First-principles data

BaAg3In4 (space group P4/mmm), neutral Ag vacancy (5-fold site), 32-atom cell, from the pure elements / HSE06 (remark: doubtful: it includes the strain energy of another functional's geometry) / formation energy 0.61 eV
beta-diantimony tetroxide, (001) surface, 6.5 Å thick film / PBEsol / mean distance to the nearest neighbour 1.955 Å / distance between the film's outermost nuclei 6.530 Å / shortest distance between two atoms 1.935 Å
tetragonal Hf3Ru4Fe (space group P4/mmm), neutral antisite Ru on the Hf sublattice (RuHf) (8-fold site), 32-atom cell, μ_i = μ_i(pure element) / PET-OMat-S (machine-learned potential) / formation energy 3.05 eV
trigonal CaScPt2Ga2 (space group P-3m1), Nb-for-Sc substitution (NbSc), 1 in every 6 substituted / r²SCAN+SOC (remark: doubtful: it includes the strain energy of another functional's geometry) / substitution energy 1.65 eV
Co3Pt4Ni2 (space group C2/m), (001) surface, 15.0 Å film / PBEsol / work function 4.66 eV
orthorhombic Ti3NSe (space group Cmcm), (110) surface, 12.2 Å thick film / r2SCAN / surface energy 1.66 J/m2
cubic Ba2UMnS6 (space group Fm-3m) / HSE06 / magnetic moment 0.50 μB/atom
hexagonal YbPdPb (space group P-62m), Au-for-Pd substitution (AuPd) (next to 3 Pb and 6 Yb), Au doping level: 11.1% / mBEEF / density of states within about 0.4 eV of the Fermi level 0.454 states/eV per atom
orthorhombic WMo3Se6Te2 (space group Pmm2), Sb-for-Te substitution (SbTe), 1 in every 4 substituted / OFR2 (remark: doubtful: the moment doesn't fit the electron count, so bands are partly filled on this k-mesh) / net spin moment of the cell 0.873 μB / largest spin moment on one atom 0.137 μB
tetragonal Fe2AlB2 (space group P4/mbm) / PBEsol / volume 8.7 Å³/atom [lab value: Fe2AlB2 (Cmmm): volume = 9.28 Å³/atom (diffraction)]
FeCo2Al3 (space group P4/mmm) / v2-sregTM / magnetic moment 0.07 μB/atom
Ca2ZrO4 (space group Pbam) / MACE-MPA-0 (machine-learned potential) / volume 13.7 Å³/atom
VMo2TaS8 (space group Imm2), neutral Ta-on-Mo antisite, 24-atom cell / r²SCAN+D3(BJ) / density of states within about 0.4 eV of the Fermi level 0.258 states/eV per atom / spin polarisation near the Fermi level -17.29 % / net spin moment of the cell 3.879 μB / largest spin moment on one atom 1.258 μB
rhombohedral CoIrF6 (space group R-3), neutral Co vacancy (VCo), 32 atoms per supercell / r2SCAN / mean outward shift of the defect site's first shell of neighbours 0.104 Å / largest shift of a host atom 0.113 Å
tetragonal La5GaSe4 (space group I4/m), (100) surface, 4.8 Å thick film / HISS / work function 2.64 eV
ScSbSe2Te, neutral Te vacancy (VTe) (next to 3 Sb) in a sheet, 30 atoms per supercell / HSE06 (remark: doubtful) / ionization potential 5.12 eV
monoclinic BiSbS3 (space group C2/m), free-standing 2D crystal, 2 monolayers / PET-MAD-S 1.6+D3(BJ) (machine-learned potential) / cleavage energy 0.28 J/m2
orthorhombic SnPbCd8Se2Te8 (space group Cmmm) / r²SCAN-L (remark: doubtful: it includes the strain energy of another functional's geometry) / energy of mixing from SnCd4SeTe4 and PbCd4SeTe4 in the I4/mmm structure -0.725 meV/atom
Ge6S3SeTe2 (space group P1), neutral S vacancy (5-fold site), 24-atom cell / HSE06 / theoretical widest gap near the Fermi level 0.434 eV / theoretical gap between filled and empty levels 0.434 eV
cubic TiIr6Rh (space group Fm-3m), Fe-for-Rh substitution (FeRh), 1 in every 4 substituted / r²SCAN+rVV10 (remark: doubtful) / net spin moment of the cell 1.887 μB
trigonal ScCoP (space group P31m), neutral Co vacancy (VCo), 27 atoms per supercell / PBEsol / density of states within about 0.4 eV of the Fermi level 0.615 states/eV per atom / spin polarisation near the Fermi level 3.08 % / net spin moment of the cell 1.563 μB / largest spin moment on one atom 0.331 μB
ZrNiCu4 (space group F-43m) / r²SCAN+rVV10 / density of states within about 0.4 eV of the Fermi level 0.473 states/eV per atom
orthorhombic Ba3Pb5 (space group Cmcm), (110) surface, 14.0 Å thick film / SG4 / work function 2.79 eV
Ag2PbBr4 (space group C2/m), (110) surface, 12.7 Å film / r2SCAN / theoretical band gap 2.91 eV